Computed values

GGA-PBEsol run on CaPbSn2O6 (space group Fm-3m) finished: E_form = -1.82 eV per atom
r2SCAN+D3(BJ) run on monoclinic ordered MoReS2.5Te0.5Se (space group #6), +1.5% uniaxial strain along [100] finished: calculated band gap = 0.00 eV
GAM run on tetragonal Mo5Cr4Nb (space group #123) finished: electronic density of states near the Fermi level (within about 0.2 eV) = 0.708 states/eV per atom
PET-MAD-S 1.6 (machine-learned potential) run on Ba2IrRhBi2F2 (space group P-4m2) (remark: without LO-TO splitting) finished: highest-frequency Γ mode without LO–TO splitting = 237 cm^-1
PET-OMat-S (machine-learned potential) run on tetragonal U2N2Te (space group #139) finished: average volume per atom = 19.0 Å3/atom; vs experiment: volume = 19.80 Å³/atom (diffraction)
LDA run on tetragonal CoFe2B2 (space group #127) (remark: doubtful: it relaxed to a cell whose proportions differ from the given one's by over 8%; without LO-TO splitting) finished: highest-frequency Γ mode without LO–TO splitting = 809 cm^-1
r2SCAN+D3(BJ) run on triclinic C4H5NO4S (space group #2) finished: average volume per atom = 9.8 Å3/atom; vs experiment: volume = 10.29 Å³/atom (150 K, diffraction)
SevenNet-l3i5 (machine-learned potential) run on cubic AlCuF4 (space group #215) (remark: doubtful: the cell is unstable against strain in DFT) finished: Hill shear modulus = 8.55 GPa, isotropic Young's modulus in the Voigt–Reuss–Hill (VRH) scheme = 24.40 GPa, elastic stiffness c11 = 62.45 GPa, elastic stiffness c12 = 52.50 GPa, elastic stiffness c44 = 12.28 GPa, Poisson's ratio (Hill) = 0.427
TM run on orthorhombic LiCN (space group #62) (remark: doubtful) finished: harmonic average of the effective mass of holes over crystal directions = 5.206 m₀
GGA-PBEsol run on monoclinic NbInO4 (space group #15), on the lattice of BiNbO4 (remark: doubtful: two programs disagree under PBEsol) finished: calculated band gap = 2.22 eV
GGA-PBEsol run on Ba2NiI (space group P21/m) finished: volumetric mass density = 5.286 g/cm³, mean nearest-neighbour distance = 2.986 Å, lattice parameter along the a axis = 6.952 Å, b-axis lattice constant = 4.378 Å, c-axis lattice parameter = 9.611 Å, interaxial angle β in the conventional cell = 98.67 deg
rVV10 run on monoclinic C4H4N8 (space group #14), at 4 GPa (remark: doubtful) finished: harmonic average of the effective mass of holes over crystal directions = 2.223 m₀